Computed values

Nd2CuO4 (I4/mmm) (at 3 GPa) was studied in DFT (r2SCAN), where its density of states within about 0.2 eV of the Fermi level equals 0.449 states/eV per atom, its spin polarisation near the Fermi level equals 82.84 % and its largest spin moment on one atom equals 2.580 μB. When Nd2CuO4 (I4/mmm) is measured, the ordered moment is 1.3 μB (for Nd, roughly, at 0.4 K, by neutron scattering, on a single crystal).
Ca2SnTe3 (P-3m1) was studied in hybrid DFT (HSE06), where its calculated band gap equals 1.77 eV.
Within rev-vdW-DF2, rhombohedral Bi2Se2S (R3m, no. 160) is found to have a volume of 28.0 Å³/atom.
monoclinic Mg2PbZnS4 (Pm, no. 6) was studied in DFT (r2SCAN), where its hole mass (harmonic mean over directions) equals 0.571 m_e and its median energy of the optical transitions equals 5.839 eV.